Hg2Mg4Se3Te3 (space group P3m1, no. 156) | r²SCAN+D3(BJ) | lowest optical phonon at the zone centre (negative if imaginary): 16.63 cm⁻¹
Ti3MoSi4 (space group Pmmm, no. 47), -1.5% biaxial strain in the (010) plane | GGA-PBEsol | lowest optical phonon at the zone centre (negative if imaginary): 33.25 cm⁻¹
Na2MnCoAs2 (space group P-4m2, no. 115) | MACE-MPA-0 (machine-learned potential) | lowest optical phonon at the zone centre (negative if imaginary): 85.55 cm⁻¹
cesium cadmium tribromide (space group P6_3/mmc, no. 194) | r²SCAN | lowest optical phonon at the zone centre (negative if imaginary): 25.04 cm⁻¹ | mean electronic relative permittivity: 3.182 | long-wavelength refractive index (mean over directions): 1.784 | birefringence (extraordinary less ordinary index): 0.054 [experimental value: refractive index = 1.76 (at 1000 nm, quoted in a review table)]